Calculated properties

Crystal  Space group  Case  experiment  Method  Remark  Theoretical band gap [eV]
LaLuO3 (lanthanum lutetium oxide)  P3m1  -0.8% [0001] uniaxial strain  LaLuO3 (Pnma): optical gap 5.6 eV (at an unstated temperature, on a single crystal)  PBE+D3(BJ)  -  4.06
ordered AlP0.75As0.25  Cm  biaxially strained by +1.2% in the (001) plane  -  GW (G0W0@PBE)  -  2.13
Sr3GaPO7  P63mc  in the Ba3GaPO7 lattice  -  DFT (PBE)  -  2.87
NbWS2Se2  Cm  -  -  GFN1-xTB (tight binding)  -  0.00
K2TaPO6  Fm-3m  -  -  hybrid DFT (HSE06)  -  4.38
KNbO3 (potassium niobate)  Pm-3m  [111] axis strained by +2.4%, remaining dimensions unchanged  -  GW (G0W0@PBE)  -  2.25
ordered Al2Sn0.5Si0.5O5  Amm2  -  -  PBE+D3(BJ)  -  3.82
AlBAs2  R3m  in the AlBP2 lattice  -  hybrid DFT (HSE06)  -  0.78
dyscrasite (Ag3Sb)  Pmm2  biaxially strained by +1% in the (001) plane  unstrained Ag3Sb (phase not stated): band gap 0 eV (metallic, no gap)  DFT (PBEsol)  -  0.00
BiSbTe3  -  sheet, +1.5% uniaxial strain in its plane, at right angles to a shortest lattice vector  -  HSE06@PBE  -  1.12
PtPdTe2Se2  Pm  -  -  DFT (r2SCAN)  -  0.00
MoReS4  -  isolated sheet, ε_biax = +2.4% in plane  -  WC  -  0.00
chalcostibite copper antimony disulfide  Pnma  biaxially strained by +0.8% in the (001) plane  CuSbS2 (Pnma): optical gap 1.5 eV (surface oxidised to antimony oxide, optical measurements)  DFT (PBE)  -  0.70
Fe3Co2Mn  P4/mmm  -  -  RPBE  -  0.00
B2 CuZr  -  -0.8% [110] uniaxial strain  -  DFT (r2SCAN)  -  0.00
zinc-blende gallium phosphide  F-43m  -  band gap 2.26 eV (approximate)  HSE06@PBE  -  2.30
YSc2InN4  Pmm2  biaxially strained by +1% in the (001) plane  -  hybrid DFT (HSE06)  -  1.83
ordered Si0.25Ge1.75Mo  Pm  -  -  DFT (PBE)  -  0.00
Na2SrGeS4  I-42m  -  Na2SrGeS4 (R3c): band gap 3.8 eV (powder, optical absorption edge)  HSE06@PBE  -  3.64
ordered CdS0.5Se0.5  R-3m  biaxially strained by +0.8% in the (0001) plane  -  DFT (PBE)  -  0.00
cubic gallium arsenide  -  -  band gap 1.43 eV (zincblende)  DFT (r2SCAN)  -  0.94
SnPtS2Se2  -  sheet, +0.8% biaxial strain in its plane  -  hybrid DFT (HSE06)  doubtful: the k-points may have missed a band edge, or a crossing of bands  1.63
SnSb2Te4  -  isolated sheet  -  DFT (r2SCAN)  -  0.76
Si5C3  Cm  biaxially strained by -1.6% in the (001) plane  -  GFN1-xTB (tight binding)  doubtful: so small a gap may close between the k-points  0.05